PET-OMat-S (machine-learned potential) gives Ta<sub>2</sub>Ti<sub>2</sub>Si<sub>3</sub>Ge (Pm) a volume of 15.8 Å³/atom.

r2SCAN predicts that antifluorite potassium hexachlororhenate (Fm-3m) (remark: not the ground state) has a volume of 26.5 Å³/atom. As measured, it has a volume of 26.64 Å³/atom (diffraction).